Simulation summary

## monoclinic AuLiS$_{2}$ (#12), phosphorus at the sulfur position (P$_{\mathrm{S}}$), doped with 5.56% phosphorus
HSE06 results
calculated widest gap in the density of states around E$_{F}$: 0.251 eV
calculated energy gap between occupied and unoccupied states: 0.251 eV
cell spin magnetic moment: 0.998 μB
maximum local spin moment: 0.315 μB

## In7NP3As3 (Imm2), Ga substituting for In (site 7 of 7), 1 in 14
HSE06 results
calculated widest gap in the density of states around E$_{F}$: 0.438 eV
calculated energy gap between occupied and unoccupied states: 0.438 eV

## monoclinic Be$_{2}$Ge$_{2}$P$_{3}$As (#5)
LDA results
calculated widest gap in the density of states around E$_{F}$: 0.762 eV
calculated energy gap between occupied and unoccupied states: 0.762 eV

## Mg2CoWO6 (R3), neutral W vacancy, 40-atom cell
r2SCAN results
remark: doubtful
calculated widest gap in the density of states around E$_{F}$: 0.646 eV

## M'-type gadolinium orthotantalate, chromium at the tantalum position (Cr$_{\mathrm{Ta}}$), 1 of 4 replaced
HSE06 results
remark: doubtful
calculated widest gap in the density of states around E$_{F}$: 2.413 eV

## hexagonal Zn$_{2}$CdS$_{3}$ (#186), aluminum at the zinc position (Al$_{\mathrm{Zn}}$) (site 2 of 2), 1 of 16 replaced
r2SCAN+D3(BJ) results
remark: doubtful: the moment doesn't fit the electron count, so bands are partly filled on this k-mesh
calculated widest gap in the density of states around E$_{F}$: 1.913 eV
calculated energy gap between occupied and unoccupied states: 0.000 eV

## tetragonal GaCuMg$_{2}$S$_{4}$ (#121), silver at the copper position (Ag$_{\mathrm{Cu}}$), 1 of 5 replaced
r2SCAN+D3(BJ) results
calculated widest gap in the density of states around E$_{F}$: 2.153 eV
calculated energy gap between occupied and unoccupied states: 2.153 eV

## cubic double perovskite strontium aluminum niobate, iron at the niobium position (Fe$_{\mathrm{Nb}}$), 1 of 4 replaced
PBEsol results
calculated widest gap in the density of states around E$_{F}$: 1.046 eV
calculated energy gap between occupied and unoccupied states: 0.726 eV

## rhombohedral CrKSeTe (#160), neutral missing chromium atom (v$_{\mathrm{Cr}}$), 28 atoms/cell
r2SCAN results
remark: doubtful: the moment doesn't fit the electron count, so bands are partly filled on this k-mesh
calculated widest gap in the density of states around E$_{F}$: 0.561 eV
calculated energy gap between occupied and unoccupied states: 0.000 eV

## orthorhombic La$_{2}$MgBaO$_{5}$ (#71), neutral missing lanthanum atom (v$_{\mathrm{La}}$), 45 atoms/cell
DD-r2SCANH results
calculated widest gap in the density of states around E$_{F}$: 2.054 eV
cell spin magnetic moment: 3 μB
maximum local spin moment: 0.606 μB

## CoC$_{4}$N$_{2}$H$_{4}$Cl$_{2}$, neutral nitrogen antisite on the carbon site (N$_{\mathrm{C}}$) in a sheet, 26 atoms/cell
HSEsol results
remark: doubtful
calculated widest gap in the density of states around E$_{F}$: 1.808 eV
calculated energy gap between occupied and unoccupied states: 1.808 eV

## hexagonal SnCuY$_{3}$SeS$_{6}$ (#173), two solute atoms far from each other
MS2 results
calculated widest gap in the density of states around E$_{F}$: 1.942 eV
calculated energy gap between occupied and unoccupied states: 1.942 eV

## Cu2Ga2S3Te (C2), Pb substituting for Ga, 1 in 8
HSE06 results
remark: doubtful: a hybrid seldom loses a moment, so this one has probably kept a false state from its start
calculated widest gap in the density of states around E$_{F}$: 1.577 eV
calculated energy gap between occupied and unoccupied states: 0.000 eV
cell spin magnetic moment: 0.000 μB
maximum local spin moment: 0.000 μB

## Na2NiGaF7 (Imma)
HSE06 results
remark: not the ground state
calculated widest gap in the density of states around E$_{F}$: 5.762 eV
calculated energy gap between occupied and unoccupied states: 5.762 eV
maximum local spin moment: 1.798 μB

## MgPb2Sn2S5 (R3m)
MN15 results
calculated widest gap in the density of states around E$_{F}$: 1.635 eV
calculated energy gap between occupied and unoccupied states: 1.635 eV

## monoclinic ZnCdMgO$_{3}$ (#12), indium at the cadmium position (In$_{\mathrm{Cd}}$), doped with 25% indium
HSE06 results
calculated widest gap in the density of states around E$_{F}$: 1.497 eV
calculated energy gap between occupied and unoccupied states: 0.000 eV

## tetragonal WAl$_{2}$O$_{6}$ (#136), vanadium at the tungsten position, 1 of 4 replaced
HSE06 results
calculated widest gap in the density of states around E$_{F}$: 1.855 eV
calculated energy gap between occupied and unoccupied states: 0.233 eV
maximum local spin moment: 0.231 μB

## monoclinic Ga$_{2}$In$_{3}$PAs$_{4}$ (#8)
DD-r2SCANH results
calculated widest gap in the density of states around E$_{F}$: 0.926 eV
calculated energy gap between occupied and unoccupied states: 0.926 eV

## monoclinic FeNaSe$_{2}$O$_{8}$ (#12), hydrogen at the oxygen position (H$_{\mathrm{O}}$) (site 3 of 3), 1 of 24 replaced
r2SCAN results
calculated widest gap in the density of states around E$_{F}$: 1.511 eV
calculated energy gap between occupied and unoccupied states: 0.047 eV

## tetragonal barium metatantalate (BaTa$_{2}$O$_{6}$) (#123), neutral missing tantalum atom (v$_{\mathrm{Ta}}$), 36 atoms/cell
rSCAN results
calculated widest gap in the density of states around E$_{F}$: 1.947 eV
calculated energy gap between occupied and unoccupied states: 0.000 eV
measured: undoped BaTa2O6 (orthorhombic): band gap = 4.1 eV

## rock-salt cadmium(II) selenide, lutetium at the cadmium position (Lu$_{\mathrm{Cd}}$), 1 of 16 replaced
HSE06 results
calculated widest gap in the density of states around E$_{F}$: 0.347 eV
calculated energy gap between occupied and unoccupied states: 0.000 eV
measured: undoped CdSe (P63mc): band gap = 1.74 eV (300 K)

## cubic Ta$_{3}$Ba$_{4}$LiO$_{12}$ (#229)
HSE06 results
calculated widest gap in the density of states around E$_{F}$: 4.452 eV
calculated energy gap between occupied and unoccupied states: 4.452 eV

## orthorhombic barium zinc oxysulfide (BaZnOS) (#29), neutral missing barium atom (v$_{\mathrm{Ba}}$), 32 atoms/cell
DD-r2SCANH results
calculated widest gap in the density of states around E$_{F}$: 1.700 eV
cell spin magnetic moment: 2 μB
maximum local spin moment: 0.447 μB
measured: undoped BaZnOS (Cmcm): band gap = 3.9 eV (powder, diffuse reflectance)

## trigonal Ga$_{4}$In$_{2}$PAs$_{5}$ (#156)
r2SCAN results
calculated widest gap in the density of states around E$_{F}$: 0.410 eV
calculated energy gap between occupied and unoccupied states: 0.410 eV

## triclinic Sb$_{2}$SeTe$_{2}$ (#2), chlorine at the selenium position (Cl$_{\mathrm{Se}}$) (6-fold site), 1 of 6 replaced
HSE06+D3(BJ) results
calculated widest gap in the density of states around E$_{F}$: 0.284 eV
calculated energy gap between occupied and unoccupied states: 0.000 eV
measured: undoped Sb2SeTe2 (alloy, R-3m): band gap = 0.42 eV (98 K, FTIR)

## monoclinic PtSnS$_{2}$Te$_{2}$ (#6)
HSE06+D3 results
calculated widest gap in the density of states around E$_{F}$: 0.545 eV
calculated energy gap between occupied and unoccupied states: 0.545 eV

## Li4SrAs2 (R-3m)
B3PW91 results
calculated widest gap in the density of states around E$_{F}$: 1.995 eV
calculated energy gap between occupied and unoccupied states: 1.995 eV

## trigonal BiSb$_{5}$Se$_{2}$Te$_{7}$ (#156)
HSE06+D3(BJ) results
calculated widest gap in the density of states around E$_{F}$: 0.498 eV
calculated energy gap between occupied and unoccupied states: 0.498 eV

## monoclinic AlYGe$_{2}$O$_{7}$ (#5), neutral native germanium interstitial (Ge$_{\mathrm{i}}$), 33 atoms/cell
HSE06 results
calculated widest gap in the density of states around E$_{F}$: 3.280 eV
calculated energy gap between occupied and unoccupied states: 3.280 eV

## KNbP2O8 (C2/c)
HSE06 results
calculated widest gap in the density of states around E$_{F}$: 4.408 eV
calculated energy gap between occupied and unoccupied states: 4.408 eV

## rhombohedral lithium hexachloroniobate (LiNbCl$_{6}$) (#148), tantalum at the niobium position (Ta$_{\mathrm{Nb}}$), 1 of 4 replaced
HSE06@PBE results
calculated widest gap in the density of states around E$_{F}$: 3.698 eV
calculated energy gap between occupied and unoccupied states: 3.698 eV

## In2Si2O7 (Fd-3m)
PBEsol results
calculated widest gap in the density of states around E$_{F}$: 1.926 eV
calculated energy gap between occupied and unoccupied states: 1.926 eV